Calculated properties

PBEsol run on β-tridymite SiO2 [P63/mmc], (0001)-plane biaxial strain: -1% finished: mean atomic volume = 17 Å³/atom [observed: unstrained SiO2 (P63/mmc): volume = 15.23 Å³/atom (diffraction)]
SevenNet-l3i5+D3(BJ) (machine-learned potential) run on AlSbO4 [P3221] finished: mean atomic volume = 15 Å³/atom
PBE run on Ti3ZrSi2Ge2 [Pmm2] finished: theoretical density = 5.515 g/cm3, mean nearest-neighbour distance = 2.645 angstrom, lattice parameter a = 3.747 angstrom, b = 7.528 angstrom, cell length c = 4.657 angstrom, average of the 12 shortest interatomic distances from the Zr site = 2.911 angstrom
SevenNet-0 (machine-learned potential) run on Fe3GaO6 [R3] finished: elastic constant C44 = 62.69 GPa, Voigt-Reuss-Hill Poisson ratio ν_VRH = 0.307, longitudinal wave velocity of the polycrystalline aggregate = 6.739 km/s, transverse sound velocity vt of the polycrystalline aggregate = 3.556 km/s, Debye temperature from elastic constants = 540.9 K
SevenNet-0 (machine-learned potential) run on ZnSbAsO [P4/nmm], at 6 GPa finished: mean atomic volume = 17 Å³/atom
PBEsol run on Pb2GaHg2Pt [R-3m] finished: D(E) averaged from about 0.2 eV below to about 0.2 eV above EF = 0.381 states/eV per atom
PBEsol run on NiHfGe [F-43m], (001)-plane biaxial strain: +1% finished: lowest optical phonon frequency at Γ (imaginary shown as negative) = 191.3 cm^-1
PET-OMat-S (machine-learned potential) run on NbZnLi2O4 [P-6m2] finished: lowest optical phonon frequency at Γ (imaginary shown as negative) = 55.80 cm^-1
PBEsol run on zinc blende CdS, at 1 GPa finished: directionally averaged hole effective mass (harmonic mean) = 0.267 m_0 [observed: CdS (P63mc) at ambient pressure: hole mass = 0.8 m_e (density-of-states)]
PET-OMat-S (machine-learned potential) run on Au2CsI3 [Cmcm] (remark: without LO-TO splitting) finished: highest optical phonon frequency at Γ = 146 cm^-1
PBE+D3(BJ) run on SrK4Se2F2 [P4/mmm] finished: mean atomic volume = 36 Å³/atom
PBE run on ZnCu2Ni [P4/mmm], -3% uniaxial strain parallel to [001] (remark: without LO-TO splitting) finished: highest optical phonon frequency at Γ = 252 cm^-1
PBE+U run on elpasolite GdNaCs2F6 finished: magnetic moment = 0.7 μ_B/atom
PBE run on Ta3NbV2N6 [P321], +1.6% biaxial strain in the (0001) plane, other dimensions held (remark: doubtful) finished: D(E) averaged from about 0.4 eV below to about 0.4 eV above EF = 0.230 states/eV per atom
PBEsol run on stannite SnCdCu2Se4 [I-42m], (001)-plane biaxial strain: -2.4% finished: lowest optical phonon frequency at Γ (imaginary shown as negative) = 44.56 cm^-1
PET-OMAD-S (machine-learned potential) run on TiCoCu2 [P4mm], at 6 GPa finished: mean atomic volume = 12 Å³/atom
PBE run on Ni finished: elastic constant C12 = 165.1 GPa, elastic constant C44 = 133.9 GPa, largest atomic spin magnetic moment = 0.669 μ_B [observed: C12 = 150.8 GPa (0 K), C44 = 124 GPa (single crystal, resonant frequency in saturating field), ordered moment = 0.62 μB (for Ni, neutron scattering)]
r2SCAN run on RhRu2 [Cmcm], -1.6% uniaxial strain parallel to [100] finished: lattice parameter a = 2.662 angstrom, b = 14.15 angstrom, cell length c = 4.300 angstrom, theoretical density = 12.51 g/cm3, mean nearest-neighbour distance = 2.644 angstrom, minimum first-shell distance around Rh = 2.643 angstrom
LDA run on VS2 [Pa-3] finished: D(E) averaged from about 0.4 eV below to about 0.4 eV above EF = 0.947 states/eV per atom, degree of spin polarisation around EF = 52.01 %, largest atomic spin magnetic moment = 1.294 μ_B
rigid-ion Morse (force field) run on Zr2SrBaO6 [R3m] (remark: doubtful) finished: longitudinal wave velocity of the polycrystalline aggregate = 7.447 km/s, transverse sound velocity vt of the polycrystalline aggregate = 4.232 km/s, Debye temperature from elastic constants = 573.3 K
PET-OMat-S (machine-learned potential) run on Rh3Te8 [R-3], -0.75% uniaxial strain along [1-100] finished: strain energy Es = 0.311 meV/atom, tension-positive uniaxial stress = -0.535 GPa
HSE06 run on CoCdF4 [Cmmm] finished: largest atomic spin magnetic moment = 2.785 μ_B
r2SCAN run on ZnFeCr4S8 [F-43m] (remark: not the ground state; doubtful) finished: D(E) averaged from about 0.4 eV below to about 0.4 eV above EF = 0.210 states/eV per atom, degree of spin polarisation around EF = -90.13 %
PBE run on Pt2TiS2Se4, 2D sheet (remark: doubtful) finished: E_vac − E_CBM = 4.9 eV